Q: What does hybrid DFT (HSE06) give for zirconium digermanide (ZrGe₂) [Cmcm, no. 63]?
A: The density of states within about 0.2 eV of the Fermi level is 0.225 states/eV per atom.

Task: estimate the DFT (PBEsol) result for Sr₄CdHgAs₄ [Cm, no. 8] ((001) in-plane biaxial strain of -1%).
Answer: lowest optical phonon at the zone centre (negative if imaginary) 51.67 cm⁻¹

Task: estimate the PBEsol+D3(BJ) result for Sr₂Al₃GaS₄Se₄ [Pm, no. 6] (remark: doubtful: it includes the strain energy of another functional's geometry).
Answer: formation energy -1.32 eV per atom

Task: estimate the N12 result for lithium zinc arsenide (LiZnAs) [P4/nmm, no. 129].
Answer: elastic constant C13 23.46 GPa, elastic constant C33 80.62 GPa, elastic constant C44 22.15 GPa, Poisson's ratio (Hill average) 0.261, longitudinal speed of sound in a polycrystal 4.153 km/s and transverse speed of sound in a polycrystal 2.361 km/s

Q: What does SevenNet-l3i5 (machine-learned potential) give for Sn₃Ge₄S₃Se₄ [R3m, no. 160]?
A: The shear modulus (Hill average) is 13.31 GPa, the Young's modulus (Hill average) is 35.33 GPa, the elastic constant C11 is 75.67 GPa, the elastic constant C12 is 31.03 GPa, the elastic constant C13 is 28.11 GPa and the elastic constant C33 is 28.74 GPa.

Q: What does MACE-MPA-0 (machine-learned potential) give for La₂YNi₂ [Cmmm, no. 65]?
A: The bulk modulus is 50 GPa.

Task: estimate the B1WC result for InAl₂P₂Bi [Cm, no. 8].
Answer: calculated band gap 1.20 eV

Task: estimate the N12 result for kotulskite (PdTe) [P63/mmc].
Answer: density of states within about 0.2 eV of the Fermi level 0.507 states/eV per atom and mean Fermi velocity 5.898 10⁵ m/s

Q: What does DFT (r2SCAN) give for MgHgTe₂ [C2/m, no. 12] (remark: without LO-TO splitting)?
A: The highest zone-center phonon frequency is 226 cm⁻¹.

Task: estimate the DFT (PBEsol) result for Y2O2ClBr [P4mm] (on the lattice of La2O2ClBr).
Answer: calculated band gap 4.24 eV

Task: estimate the hybrid DFT (HSE06) result for iron diboride (FeB₂) [Pmmn, no. 59].
Answer: volume 7.4 Å³ per atom
As measured, FeB2 (P6/mmm) has a volume of 8.12 Å³/atom (diffraction).

Task: estimate the DFT (r2SCAN) result for ZrRu₂Si [Fm3̄m, no. 225].
Answer: volume 14.8 Å³ per atom

Q: What does DFT (PBEsol) give for YBiV₂O₈ [I4̄m2, no. 119]?
A: The mean lattice thermal conductivity at 300 K is 3.732 W/(m K), the lattice thermal conductivity across the c axis at 300 K is 3.328 W/(m K), the lattice thermal conductivity along the c axis at 300 K is 4.540 W/(m K) and the mean lattice thermal conductivity at 300 K with a single isotope of each element is 3.734 W/(m K).

Q: What does vdW-DF-C09 give for AgGaGeSe4 [I-4]?
A: The calculated smallest direct gap is 0.886 eV.
Experimentally, Ag0.5Ga0.5Ge0.5Se2 (alloy, I-42d) has a band gap of 2.01 eV (UV-Vis diffuse reflectance).

Q: What does r²SCAN+D3(BJ) give for In3GaBi4S4 [P1]?
A: The density is 6.492 g/cm³, the mean distance to the nearest neighbour is 2.584 Å, the lattice constant a is 6.480 Å, the lattice constant b is 7.966 Å, the lattice constant c is 8.064 Å and the mean distance from In to its 4 nearest neighbours is 2.645 Å.

Task: estimate the vdW-DF-cx result for NbRhSi [F4̄3m, no. 216] (constrained to the NbRhGe lattice).
Answer: calculated smallest direct gap 0.828 eV

Q: What does DFT (LDA) give for Mg4Se3Te [Cm] (+1% uniaxial strain along [010])?
A: The calculated band gap is 2.07 eV.

Task: estimate the r²SCAN+SOC result for AgAu₂Cu₉ [P3̄m1, no. 164].
Answer: formation energy -0.01 eV per atom

Q: What does hybrid DFT (HSE06) give for caesium calcium iodide (CsCaI₃) [Cmcm, no. 63]?
A: The bulk modulus is 13 GPa.

Task: estimate the DFT (PBEsol) result for SrCaW₂O₈ [I4̄, no. 82] (remark: doubtful).
Answer: mean electron effective mass 3.32 electron masses

Q: What does HSE06+D3(BJ) give for Hf₂SSe₂Te [P3m1, no. 156]?
A: The elastic constant C33 is 57.92 GPa, the elastic constant C44 is 18.14 GPa and the Poisson's ratio (Hill average) is 0.203.

Q: What does DFT (r2SCAN) give for wolframite InTaO4 [P2/c]?
A: The static dielectric constant is 17.0.

Task: estimate the r²SCAN+SOC result for V₄CN₃ [P2/m, no. 10].
Answer: density of states within about 0.2 eV of the Fermi level 0.518 states/eV per atom

Q: What does DFT (PBEsol) give for AcBr₂I [Cmcm, no. 63]?
A: The lowest optical phonon at the zone centre (negative if imaginary) is 41.00 cm⁻¹, the mean electronic relative permittivity is 4.930 and the long-wavelength refractive index (mean over directions) is 2.220.

Q: What does rVV10 give for ZrTiSe₃Te [P3m1, no. 156]?
A: The bulk modulus is 34 GPa.

Task: estimate the rMS-RPBEl result for TiSiC₂ [P6₃mc, no. 186] ((101̄0) in-plane biaxial strain of -4.5%).
Answer: calculated smallest direct gap 1.169 eV

Q: What does HISS give for YPd2Al3 [P6/mmm] (-1.5% biaxial strain in the (10-10) plane)?
A: The density of states within about 0.2 eV of the Fermi level is 0.348 states/eV per atom, the energy relative to the unstrained cell is 6.129 meV/atom and the mean in-plane stress, positive in tension is -4.019 GPa.

Task: estimate the hybrid DFT (HSE06) result for InGa₂Al₃P₆ [Pmm2, no. 25] (constrained to the InGa₂Al₃As₆ lattice).
Answer: calculated band gap 2.00 eV

Task: estimate the DFT (r2SCAN) result for Ta5Pd2 [I4/mmm] (+0.8% biaxial strain in the (001) plane).
Answer: lattice constant a 3.311 Å, lattice constant c 21.94 Å, density 15.43 g/cm³, mean distance to the nearest neighbour 2.776 Å, shortest distance from Pd to its first shell of neighbours 2.720 Å and longest distance from Pd to its first shell of neighbours 3.311 Å

Q: What does DFT (PBEsol) give for AgErS₂ [R3̄m, no. 166]?
A: The density is 7.084 g/cm³, the mean distance to the nearest neighbour is 2.713 Å, the lattice constant a is 3.979 Å, the lattice constant c is 17.40 Å and the mean distance from the Ag site to its 6 nearest neighbours is 2.725 Å.

Q: What does hybrid DFT (HSE06) give for Mg2SSe [I-42d]?
A: The calculated band gap is 3.99 eV.

Task: estimate the DFT (LDA) result for Ba₂CuNiGe₆ [Amm2, no. 38] (at 4 gigapascals).
Answer: density of states within about 0.2 eV of the Fermi level 0.322 states/eV per atom